Q: What does DFT-r2SCAN give for Li2MnZrSe4 (P2/m) (spins alternating (100) planes)?
A: The V/N is 20.5 Å³ per atom.

Task: estimate the DFT-HSE06 result for Re5Ag3 (Cmm2).
Answer: density of states within about 0.2 eV of the Fermi energy 0.582 states/eV per atom

Q: What does GW (G0W0 from r2SCAN) give for GeI3 (R-3, #148)?
A: The theoretical Eg (direct) is 4.070 eV.

Q: What does PET-OMat-S (machine-learned potential) give for Co3Mo (I4/mmm, #139)?
A: The V/N is 11.6 Å³ per atom.
As measured, Co3Mo (P63/mmc) has a volume of 11.69 Å³/atom (diffraction).